Simulation summary

r2SCAN+U+rVV10 predicts that Zn2MnSnO6 (Pc) has an atomic volume of 10.8 Å³ per atom. DFT (r2SCAN+U) predicts that Mn4VO5 (No. 87) (start: r²SCAN+U) has a band gap of the r2SCAN+U starting point for G0W0 of 0.97 eV. DFT (r2SCAN) gives CaLuCo2C2 (P-4m2) a heat of formation of -0.17 eV atom⁻¹. DFT (r2SCAN) predicts that the ScNiAs (100) surface (No. 216) (no spin) has an electron work function of 3.43 eV. DFT (r2SCAN) gives Zr2AgB3 (R-3m) a modulus of rigidity (G) of 92.6 GPa and a tensile modulus of 233 GPa. r2SCAN+rVV10 predicts that La2PdS5 (Pnma) has a heat of formation of -1.58 eV atom⁻¹. DFT (r2SCAN) gives NaSbBrF3 (No. 148) a magnetic moment per atom of 0.00 μB per atom. hybrid DFT (HSE06) gives Ca2Mn2P3H (No. 63) a theoretical energy band gap of 0.99 eV. r2SCAN+U predicts that BaNiInO4 (No. 2) has a heat of formation of -1.81 eV atom⁻¹. DFT (r2SCAN) gives GdRuO4 (No. 29) a heat of formation of -2.15 eV atom⁻¹. r2SCAN+DMFT at 600 K gives LaNbO3 (No. 62) (double counting: following, bands: r2scan, kelvin: 600) a percentage of magnetic-ion-derived states at the poorer edge of the DMFT gap E_g, reported as 0 if E_g is zero or set by a wide band of 0.00 %. DFT (r2SCAN) predicts that Ca2Ag2SiO5 (P-1) has a heat of formation of -2.27 eV atom⁻¹. r2SCAN+U predicts that Zn11Ga2O14 (No. 10) (no spin) has an atomic volume of 11.5 Å³ per atom. DFT (r2SCAN) predicts that zinc-blende InAs (No. 216) has an atomic volume of 28.5 Å³ per atom. As measured, it has a volume of 27.79 Å³/atom (diffraction). DFT (r2SCAN) gives NaRuSiO5 (No. 15) an atomic volume of 11.3 Å³ per atom. DFT (r2SCAN) gives PtAu2MoO6 (No. 65) a highest magnetic moment on any atom of 0.45 μB, a magnetisation μ_0M of 0.00 T, an absolute spin polarisation at the Fermi level of 0.00 % and an E(lowest non-FM order) − E(FM) of -23 meV per magnetic atom. r2SCAN+U gives CsCuZnF6 (No. 8) a crystal density of 4.62 g/cm^3 and an energy relative to the most stable decomposition products of 7 meV/atom. DFT (r2SCAN) gives YMgCu4 (P63mc) a magnetic moment per atom of 0.00 μB per atom. DFT (r2SCAN) gives the (112) surface of Mo3Cr (P4/nmm) an electron work function of 4.01 eV. HSE06+D3 predicts that Mn2VS4 (No. 2) has a highest magnetic moment on any atom of 4.36 μB, a magnetisation μ_0M of 0.00 T and an E(lowest non-FM order) − E(FM) of -73 meV per magnetic atom. r2SCAN+U gives Nd2CoMnO6 (No. 14) an atomic volume of 11.6 Å³ per atom. hybrid DFT (HSE06) gives RbBC8 (No. 6) a theoretical energy band gap of 0.54 eV. DFT (r2SCAN) predicts that K2HgSn (Cmcm) has an atomic volume of 37.6 Å³ per atom. DFT (r2SCAN) gives the Pd6S (11-22) surface (No. 163) an electron work function of 4.91 eV. DFT (r2SCAN) gives Ti3C (No. 164) a crystal density of 4.46 g/cm^3, a crystal binding energy relative to isolated atoms of 5.92 eV atom⁻¹ and a Fermi-level density of states of 0.546 per eV per atom. r2SCAN+rVV10 gives the (010) surface of Bi2Mg9Te6 (C2) a specific surface energy of 0.45 J/m2. DFT (r2SCAN) gives the La5GdO8 (01-13) surface (No. 156) (remark: may be polar) a specific surface energy of 0.72 J/m2. r2SCAN+rVV10 predicts that Mg10MnBi6Te2 (No. 6) has a highest magnetic moment on any atom of 4.34 μB, a magnetisation μ_0M of 0.00 T and an E(lowest non-FM order) − E(FM) of -123 meV per magnetic atom. DFT (r2SCAN) predicts that MoO (No. 139) has a heat of formation of -1.28 eV atom⁻¹. r2SCAN+DMFT at 600 K, paramagnetic predicts that NiMoN2 (P63/mmc) (double counting: following, bands: r2scan, kelvin: 600) has a maximum persistent local moment μ_loc (one Cartesian component, paramagnetic DMFT) of 1.72 μB and a largest instantaneous local magnetic moment along one axis from DMFT of 1.81 μB. r2SCAN+rVV10 gives BiCu(CO3)2 (No. 2) a heat of formation of -1.21 eV atom⁻¹. DFT (r2SCAN) predicts that BaTi5GaN2 (No. 63) (remark: the magnetic order is undecided) has a highest magnetic moment on any atom of 0.09 μB, a magnetisation μ_0M of 0.01 T and an absolute spin polarisation at the Fermi level of 5 %.